crystal, space group, method, remark, ΔEf [eV/atom], experimental value
orthorhombic TaPd₃, Pmmn, r²SCAN+rVV10, -, -0.49, TaPd3 (I4/mmm): formation enthalpy = -144.4 kJ/mol (direct synthesis calorimetry at 1473 K)
orthorhombic Sr₂IrPtGa₄, Amm2, optB88-vdW, doubtful: it includes the strain energy of another functional's geometry, -0.68, -